Calculated properties

## tetragonal ScInS$_{3}$ (I4$_{1}$/amd)
HSE06 results
calculated minimum direct band gap: 2.45 eV
calculated band gap including spin-orbit coupling: 2.43 eV
ρ: 3.63 g/cm3
energy above the convex hull of competing phases: 23 meV per atom

## orthorhombic SrCaPb (Pnma)
HSE06 results
calculated minimum direct band gap: 0.65 eV

## B19 MoIr (Pmma)
r2SCAN results
volume per atom: 14.7 Å³/atom
experiment: volume 14.64 Å³/atom (diffraction)

## Tl3AgTe2 (P21/c)
HSE06 results
calculated minimum direct band gap: 1.14 eV

## trigonal Li$_{4}$MgAu (P3m1)
r2SCAN, intrinsic part, bands filled at 300 K results
spin-Hall conductivity (SHC) at the r²SCAN level: 476 ħ/e S/cm
σ$_{SH}$ (r2SCAN, spin ∥ spin current): 155 ħ/e S/cm

## hexagonal TlSc$_{3}$N$_{2}$ (P6$_{3}$/mmc)
r2SCAN results
volume per atom: 15.2 Å³/atom

## tetragonal palladium oxide
r2SCAN results
volume per atom: 12.5 Å³/atom
experiment: volume 12.23 Å³/atom (diffraction)

## monoclinic SrTi(AsO$_{4}$)$_{2}$ (C2/m)
HSE06, on the structure from r2SCAN results
electronic contribution to the relative permittivity at the HSE06 level: 3.33

## tetragonal germanium ditelluride (I$\bar{4}$2d)
r2SCAN results
bulk modulus B$_{0}$: 15 GPa

## SrAg4Ge2 (Cmmm), (041) surface
r2SCAN results
vacuum work function: 3.75 eV

## hexagonal AgNbS$_{2}$ (P6$_{3}$/mmc)
Meep, on r2SCAN+rVV10 results
WGP ER (λ = 365 nm): 26.1 dB
wire-grid polarizer transmittance at 365 nm: 67 %

## tetragonal Pd$_{3}$Al$_{2}$(110) slab (I4/mmm)
r2SCAN results
surface energy: 1.44 J m-2

## Ag2HgSnTe4 (I-4, #82), (213) surface
r2SCAN+rVV10 results
surface energy: 0.42 J m-2

## orthorhombic BaNi$_{2}$Cu$_{3}$ (Cmcm)
r2SCAN results
bulk modulus B$_{0}$: 87 GPa

## monoclinic In$_{4}$SbS$_{8}$ (Cm)
r2SCAN results
volume per atom: 27.8 Å³/atom

## monoclinic Cd$_{2}$Sn$_{2}$AsP$_{3}$ (C2)
r2SCAN results
aa component of the lattice thermal conductivity tensor at 300 K (BTE with r2SCAN force constants): 13.16 W m-1 K-1
lattice thermal cond. κ$_{latt}$ ∥ b (T = 300 K, r2SCAN, Boltzmann eq.): 11.93 W m-1 K-1
κ$_{ph}$ ∥ c (300 K, BTE, r2SCAN): 13.01 W m-1 K-1
κ-weighted median phonon MFP (r2SCAN, BTE, 300 K): 374.9 nm
mean κ$_{lat}$ at 300 K with no phonon–isotope scattering (r2SCAN phonon BTE): 13.16 W m-1 K-1
four-phonon contribution to the total scattering rate of heat-carrying phonons at 300 K (BTE, r2SCAN): 15.2 %

## orthorhombic magnesium tin nitride(120) slab (Pna2$_{1}$)
r2SCAN results
ionisation energy: 4.67 eV

## cubic HfMn$_{3}$Pd$_{12}$ (Im$\bar{3}$m)
r2SCAN results
largest atom-resolved magnetic moment: 4.19 Bohr magnetons
saturation magnetization: 0.67 T
abs((N_↑ − N_↓)/(N_↑ + N_↓)) at E$_{F}$: 21 %
ferromagnetic stabilization energy relative to the lowest competing magnetic order: 15.3 meV per magnetic atom

## Sc2Fe3Al (P63/mmc), (10-12) surface
r2SCAN results
surface energy: 1.85 J m-2

## BaSrNBr (R-3m)
a calculation of effective masses (r2SCAN on HSE06's structure, without spin-orbit coupling) results
abs(E$_{c}$↑ − E$_{c}$↓): 0.00 eV
vertical energy gap from the conduction band edge to the next band up: 0.52 eV
closest approach in energy of the top valence band to the next lower band around the VBM: 0.00 eV
effective hole mass m$_{h}$* along the direction of smallest mass: 4.46 mₑ
abs(E$_{v}$↑ − E$_{v}$↓): 0.00 eV
energy separation to the next band at the valence band maximum: 0.10 eV

## orthorhombic K$_{2}$Pd$_{3}$Se$_{4}$ (Fddd)
strained cells' stresses (r2SCAN+rVV10) results
longitudinal modulus used as AMSET input: 42 GPa

## CsSb2S4 (P-1)
AMSET without the carriers' screening of phonons (r2SCAN's bands fitted to HSE06's, with spin-orbit coupling) results
relative contribution of polar optical phonons to electron scattering in the pure crystal at 600 K: 94 %
AMSET n-type PF_best/PF_worst at 600 K and the optimal doping for the best axis: 9.5
(S²σ)_max along the best-performing axis (n-type, T = 600 K, AMSET): 8.3 μW/(cm K²)
electrical conductivity σ calculated with AMSET for 10¹⁹ cm⁻³ electron doping at 600 K: 11 S/cm
electron mobility at n = 10¹⁹ cm⁻³ and 600 K (AMSET): 7 cm²/Vs

## orthorhombic Mg$_{2}$CdSe$_{3}$ (Cmc2$_{1}$)
r2SCAN results
formation enthalpy: -1.24 eV atom⁻¹

## α-PbO2-type calcium chloride(110) slab
r2SCAN results
surface energy: 0.28 J m-2

## wurtzite-derived magnesium germanium nitride
r2SCAN results
ρ: 4.42 g/cm3
energy above the convex hull of competing phases: -255 meV per atom
energy of cohesion: 4.53 eV atom⁻¹
experiment: density 4.41 g/cm³ (X-ray density, X-ray powder diffraction)

## triclinic Ni$_{7}$PdSi$_{8}$(1$\bar{1}$0) slab (P$\bar{1}$), spin-restricted
r2SCAN results
surface energy: 1.76 J m-2

## Ba3SnO5 (I4/mcm)
HSE06 results
calculated bandgap energy: 2.90 eV

## double perovskite Sr$_{2}$CaWO$_{6}$ (P2$_{1}$/c)
r2SCAN results
r2SCAN-BTE phonon thermal conductivity at 300 K, maximised over all directions: 2.95 W m-1 K-1

## monoclinic Ta$_{3}$Nb$_{7}$ (C2/m)
r2SCAN results
bulk modulus B$_{0}$: 183 GPa

## orthorhombic Cs$_{2}$Mg$_{3}$Te$_{4}$ (Ibam)
r2SCANh results
formation enthalpy: -1.28 eV atom⁻¹

## orthorhombic Zr$_{2}$Pd$_{2}$Au (Cmcm)
r2SCAN, for the best-conducting or the mean polarisation results
remark: above a zero of ε1 at 1.56 eV that is too damped to count
lowest plasmon excitation energy (polarization-averaged or polarized along the best-conducting direction): 11.86 eV

## monoclinic SrP$_{2}$ (P2$_{1}$/c)
r2SCAN results
r2SCAN-BTE phonon thermal conductivity at 300 K, maximised over all directions: 1.63 W m-1 K-1